formula	symmetry	case	theory	remark	result	experiment
Co2FeSi	Fm-3m	-	PBEsol	-	elastic stiffness constant C$_{12}$ 207.1 GPa; elastic stiffness constant C$_{44}$ 143.8 GPa; maximum site-projected spin moment 2.685 μ_B; Poisson's ratio from the Hill-averaged bulk and shear moduli 0.342; longitudinal wave velocity of the polycrystalline aggregate 6.558 km s⁻¹; transverse elastic wave velocity in the polycrystal 3.213 km s⁻¹	ordered moment 2.6 μB (L2_1 full Heusler, for Fe, 300 K, XMCD at L2)
LuV4Cu3O12	Im-3	-	PBEsol	doubtful	mean atomic volume 9.4 Å3/atom	-
CaNi$_{2}$As$_{2}$	P4/nmm	under biaxial strain of -1.5% in the (001) plane	r2SCAN	-	mean atomic volume 16.0 Å3/atom	-
delta-Pd$_{2}$Al$_{3}$	P$\bar{3}$m1	+1% uniaxial deformation along [1$\bar{1}$00]	r2SCAN	-	mean atomic volume 16.0 Å3/atom	-
CsKTi2O12I2	C2	+2.4% biaxial strain in the (001) plane	HSE06	-	lattice parameter a 14.22 angstrom; cell length b 9.164 angstrom; c 5.089 angstrom; ρ 3.886 g/cm³; mean NN distance 2.000 angstrom; shortest K–neighbor distance in the first coordination shell 2.927 angstrom	-
VSb3N5	Cm	-	PBEsol+DMFT	-	calculated bandgap 0.00 eV	-
Y$_{3}$CoZn$_{2}$	P4/mmm	at 2 GPa	PBEsol	-	lattice parameter a 3.392 angstrom; c 10.40 angstrom; ρ 6.335 g/cm³; mean NN distance 2.929 angstrom; shortest Co–neighbor distance in the first coordination shell 2.873 angstrom; longest Co bond length in the first coordination shell 2.873 angstrom	-
LaSrZn2Sn2	P-3m1	-	PET-OMat-S (machine-learned potential)	-	elastic stiffness constant C$_{44}$ 28.11 GPa; Poisson's ratio from the Hill-averaged bulk and shear moduli 0.216; longitudinal wave velocity of the polycrystalline aggregate 3.764 km s⁻¹; transverse elastic wave velocity in the polycrystal 2.264 km s⁻¹; θ$_{D}$ from the mean sound velocity 246.1 K	-
NiTiO$_{3}$	R32	R32 atomic arrangement with 88% mixed pairs	r2SCAN	not the ground state	mean atomic volume 10.0 Å3/atom	NiTiO3 (R-3): volume 10.08 Å³/atom (diffraction)
Ca$_{2}$MnS$_{3}$	C2/m	-	PBEsol	-	formation energy per atom -1.61 eV/atom	-
Rb$_{2}$In$_{2}$PbSn	P4mm	-	r2SCAN	doubtful	density of states N(E) averaged over approximately E$_{F}$ ± 0.2 eV 0.184 states/eV per atom	-
MgHg$_{2}$ZnTe$_{4}$	R3m	-	SCAN0	-	calculated smallest direct gap 1.587 eV	-
VMn$_{2}$Si	P4/mmm	under biaxial strain of +1.5% in the (001) plane	r2SCAN	doubtful	density of states N(E) averaged over approximately E$_{F}$ ± 0.2 eV 0.553 states/eV per atom; average v$_{F}$ 3.624 10⁵ m/s; spin polarization ratio near the Fermi energy -26.17 %; maximum site-projected spin moment 2.582 μ_B	-
InAlS3	P63/mmc	+1% biaxial strain in the (10-10) plane	HSE06@PBE	-	calculated bandgap 2.08 eV	-
NbNi	Pmma	-	PBEsol	without LO-TO splitting	top zone-centre optical mode 251 cm⁻¹	-
C11b MoGe$_{2}$	-	+0.8% uniaxial deformation along [110]	rSCAN	-	density of states N(E) averaged over approximately E$_{F}$ ± 0.2 eV 0.157 states/eV per atom; average v$_{F}$ 4.117 10⁵ m/s	-